With MS2, we obtain for HfMoN2 in P4/mmm (using the HfZrN2 cell parameters) a computed bandgap of 0.00 eV. Calculations on InAl3N4 in P3m1 (-1.5% biaxial (0001) strain at constant perpendicular cell length) with PBEsol yield a static dielectric constant ε_0 of 9.4. With PBE, we obtain for Ni2AlAs in Pmc2_1 (-3% biaxial (010) strain at constant perpendicular cell length) an average nearest-neighbour interatomic distance of 2.327 Å, a minimum distance from Al to its nearest neighbors of 2.359 Å and a longest center-to-vertex distance in the Al coordination polyhedron of 2.504 Å. Calculations on Ba3InCoO6 in R-3c with PBE+U yield a highest spin magnetic moment among all atomic sites of 0.000 μB. With PET-OMat-S (machine-learned potential), we obtain for Ti3NbN4 in R-3m a C44 of 169.8 GPa, a Voigt-Reuss-Hill Poisson ratio ν_VRH of 0.284, a polycrystalline longitudinal sound velocity of 8.657 km/s, a v_t (polycrystal) of 4.752 km/s and a Debye temperature from elastic constants of 732.9 K. Calculations on RuNiSi4 in R-3m (under 3 GPa) with WC yield a mean density of states in a window of roughly ±0.2 eV centred on E_F of 0.342 states/eV per atom. Calculations on Hf2GeSiO8 in I-4m2 (using the Hf2SnSiO8 cell parameters) with HSE06 yield a computed bandgap of 6.09 eV. Calculations on InGa2As3 in P63mc with PBE yield a Voigt–Reuss–Hill shear modulus of 31.74 GPa, a Hill Young's modulus E_H of 79.84 GPa, a C11 of 98.50 GPa, a C12 of 36.73 GPa, a C13 of 25.10 GPa and a C33 of 123.7 GPa. Calculations on HfWVC3 in P-3m1 with PBE yield an a-axis lattice constant of 3.108 Å, a unit-cell parameter c of 15.23 Å, a density ρ of 11.71 g cm⁻³, an average nearest-neighbour interatomic distance of 2.176 Å, a minimum distance from C to its nearest neighbors of 2.116 Å and a longest center-to-vertex distance in the C coordination polyhedron of 2.279 Å. Calculations on barium titanate (BaTiO3) in Pm-3m (using the PbTiO3 cell parameters) with GW (G0W0@PBEsol) yield a computed E_g (direct) of 3.457 eV. As measured, unstrained BaTiO3 (Pm-3m) has a band gap of 3.41 eV (thermal gap from high-temperature equilibrium conductivity (above 600 C), conductivity minimum vs PO2). With r2SCAN, we obtain for In2Ga5As7 in P1 (biaxially strained by -1.2% in the (100) plane) a computed E_g (direct) of 0.573 eV. Calculations on Na3Li2FeO4 in Pmn2_1 with r2SCAN yield a highest spin magnetic moment among all atomic sites of 3.920 μB. Calculations on Nd6Ni16Al7 in Fm-3m with PBE (remark: 4f levels left out) yield a computed gap between occupied and unoccupied bands at the sampled k-points (may overestimate the band gap, reported as 0 below 0.1 eV) of 0.00 eV. With PBE0@PBE, we obtain for PbMgSSe in Pmm2 (on the lattice of PbCdSSe) a computed E_g (direct) of 3.027 eV. Calculations on NaPb3 in P4/mmm (biaxially strained by -1.5% in the (110) plane) with SevenNet-0 (machine-learned potential) (remark: doubtful) yield a total energy per atom referenced to zero strain of 1.684 meV/atom and a half-trace of the in-plane stress tensor (compression negative) of -0.593 GPa. With HSEsol, we obtain for a sheet of Bi5SbTe9 (-0.5% biaxial strain in its plane) a computed bandgap of 1.28 eV. Calculations on CeCoO3 in R-3c with LDA (VWN) yield a net magnetic moment μ of 0.20 μ_B/atom. Calculations on AsP4TaO10 in Pc with MACE-MPA-0 (machine-learned potential) (remark: without LO-TO splitting) yield a highest phonon wavenumber at q = 0 (without LO–TO splitting) of 974 cm-1. Calculations on Hf2Zr3VN6 in C2 with r2SCAN+SOC (remark: doubtful: it includes the strain energy of another functional's geometry) yield an enthalpy of formation of -1.77 eV atom⁻¹. Calculations on W3Mo2C5 in Cm with SevenNet-0 (machine-learned potential) yield a Voigt–Reuss–Hill shear modulus of 137.3 GPa and a Hill Young's modulus E_H of 367.0 GPa. Calculations on LaPd2Si in R-3m with PBEsol yield a cell volume per atom of 19.7 A^3/atom. Calculations on cubic cadmium telluride (biaxially strained by -3% in the (001) plane) with SevenNet-0 (machine-learned potential) (remark: without LO-TO splitting) yield a highest phonon wavenumber at q = 0 (without LO–TO splitting) of 135 cm-1. Experimentally, unstrained CdTe (F-43m) has a highest zone-centre phonon of 141 cm⁻¹ (Raman scattering). With PET-OMat-S (machine-learned potential), we obtain for FePt4Ni3 in P4mm an enthalpy of formation of -0.11 eV atom⁻¹. With SCAN, we obtain for Co2Cu in I4/mcm a net magnetic moment μ of 1.24 μ_B/atom. With AM05, we obtain for Cd2HgS2Se in P3m1 (under 0.5 GPa) (remark: doubtful: the differences between the cells may be largely numerical noise or rounding) a computed bandgap of 0.17 eV. With PBE, we obtain for InGaZnO4 in R3m an enthalpy of formation of -1.63 eV atom⁻¹. Calculations on L12 FePd3 in Pm-3m (+1.6% biaxial strain in the (110) plane) with PBE yield a mean density of states in a window of roughly ±0.2 eV centred on E_F of 0.848 states/eV per atom, an avg. Fermi velocity v_F of 3.066 10⁵ m/s, a spin polarization around the Fermi energy of -46.67 %, a highest spin magnetic moment among all atomic sites of 3.320 μB, a total energy per atom referenced to zero strain of 7.227 meV/atom and a half-trace of the in-plane stress tensor (compression negative) of 4.481 GPa. Experimentally, unstrained FePd3 (AuCu3 type, Pm-3m) has an ordered moment of 2.73 μB (for Fe, literature value, atomic order possibly incomplete). Calculations on Y2GeSiO7 in Pm with PBE yield an enthalpy of formation of -2.92 eV atom⁻¹. With HSE06, we obtain for TiSiC2 in P3m1 (+1.5% biaxial strain in the (0001) plane) a computed bandgap of 1.81 eV. Calculations on CsRbSiBrI5 in Imm2 with PET-OMAD-S (machine-learned potential) yield a cell volume per atom of 38.2 A^3/atom. With PBE, we obtain for chalcopyrite CuBS2 an a-axis lattice constant of 5.020 Å, a unit-cell parameter c of 9.070 Å, a density ρ of 4.024 g cm⁻³ and an average nearest-neighbour interatomic distance of 2.036 Å. Experiment gives it a = 5.044, c = 8.947 Å (powder X-ray diffraction). With LDA, we obtain for Ga4Te2SeS in P3m1 (ordered P3m1 structure with 25% unlike-atom pairs) a cell volume per atom of 25.5 A^3/atom.